Computed values

Calculations on InGa3Se3S in P3m1 with r²SCAN+D3(BJ) yield a volume of 24.9 A^3/atom. Calculations on InGa₅As₂Sb₄ in P3m1 with PET-MAD-S 1.6 (machine-learned potential) yield a volume of 27.8 A^3/atom. Calculations on Ca₃BAsO₃ in P6₃/mmc with MACE-MPA-0 (machine-learned potential) yield a volume of 16.8 A^3/atom. Experimentally, unstrained SiC (F-43m) has a volume of 10.35 Å³/atom (diffraction). With EDIP (force field), we obtain for 3C-SiC in F-43m (+1.5% biaxial strain in the (111) plane) a volume of 10.6 A^3/atom. With r2SCAN, we obtain for high-temperature barium metagermanate a volume of 17.1 A^3/atom. With PBEsol, we obtain for Ba₂SnTiO₆ in P4/mmm (+3% isotropic strain within the (110) plane) a volume of 13.9 A^3/atom. Calculations on CuI₂ (cupric iodide) in P4/mmm with LDA yield a volume of 36.8 A^3/atom. With PBEsol, we obtain for Si₅C in I4̄m2 (+1% uniaxial strain parallel to [001]) a volume of 16.4 A^3/atom. Experiment gives CdTe (F-43m) a volume of 34.01 Å³/atom (diffraction). With Stillinger-Weber (force field), we obtain for zinc-blende CdTe in F-43m a volume of 34.0 A^3/atom. Measurements on unstrained Rb2MnF6 (Fm-3m) find a volume of 16.64 Å³/atom (diffraction). With AM05, we obtain for cubic dirubidium hexafluoromanganate (+0.8% isotropic strain within the (111) plane) a volume of 17.9 A^3/atom. Measurements on NaNbO3 (Pbcm) find a volume of 11.89 Å³/atom (diffraction). Calculations on NaNbO₃ (sodium niobium oxide) in R3m with SevenNet-l3i5 (machine-learned potential) yield a volume of 13.1 A^3/atom. With r²SCAN+rVV10, we obtain for monoclinic aluminium niobate a volume of 11.7 A^3/atom.